Computed values

In2GaAlN4 in P-4m2 | r2SCAN meta-GGA | calculated band gap 1.08 eV
GeBi2Te4 in R3m, +3% biaxial strain in the (0001) plane, other dimensions held | r²SCAN+rVV10 | calculated minimum direct energy gap 0.311 eV [experiment: unstrained GeBi2Te4 (R-3m): band gap 0.2 eV (0 K)]
monoclinic W₂Mo₂STe₇ in Pm, #6, +2% uniaxial strain along [100], other dimensions held | rev-vdW-DF2 | mean nearest-neighbour (NN) spacing 2.658 Å | d_min(S–first shell) 2.418 Å | longest S–neighbour distance in the first coordination sphere 2.460 Å
NiCu in Cmmm | MEAM (force field) | ΔE relative to the CuPt-type structure 90.85 meV atom⁻¹
rhombohedral In₂NAs in R3m, #160, +1% uniaxial strain along [0001] | r2SCAN meta-GGA | a 3.888 Å | length of lattice vector c 39.58 Å | ρ 6.127 g/cm³ | mean nearest-neighbour (NN) spacing 2.329 Å | d_min(In–first shell) 2.164 Å | longest In–neighbour distance in the first coordination sphere 2.607 Å
CdS in P63/mmc | r2SCAN meta-GGA | ρ 5.806 g/cm³ | mean nearest-neighbour (NN) spacing 2.744 Å | a 3.845 Å | length of lattice vector c 6.454 Å | d_min(Cd–any atom) 2.744 Å [experiment: CdS (P63mc): density 4824 kg/m³]
trigonal Nb₄S₃Se₅ in P3m1, #156, +1.5% biaxial strain in the (0001) plane | PBE+D3(BJ) | strain along the (0001) plane normal -0.596 %
PbSnSSe in Pmm2, +4.5% shear strain between [010] and [100] | DFT (PBE) | softest optical mode frequency at q = 0 (negative if unstable) 14.95 cm-1
In2GaAs3 in P3m1 | SevenNet-0 (machine-learned potential) | bulk modulus 46 GPa
trigonal Se in P3₂21, #154, +0.5% biaxial strain in the (0001) plane | PBE+D3 | strain-induced change in total energy 0.083 meV atom⁻¹ | average in-plane stress (tensile positive) 0.100 GPa
trigonal GaAlN₂ in P3m1, #156, +1.6% biaxial strain in the (0001) plane | PET-OMat-S (machine-learned potential) | V/N 11.5 Å3/atom
orthorhombic WHf₃O₈ in Cmmm, #65 | PET-OMat-S (machine-learned potential) | V/N 12.6 Å3/atom
SnCdO2 in P4mm | HSE06@PBE | calculated band gap 1.13 eV
Ga3AlN4 in Amm2 | DFT-LDA | directional harmonic mean hole mass ⟨1/mh*⟩⁻¹ 0.444 m_0
orthorhombic GeSe in Ibam, #72, at 2 GPa | DFT (PBE) | V/N 23.5 Å3/atom [experiment: GeSe (Pnma) at ambient pressure: volume 22.57 Å³/atom (diffraction)]
MoSi2-type Hf₂Cu | LAK | formation energy per atom -0.13 eV atom⁻¹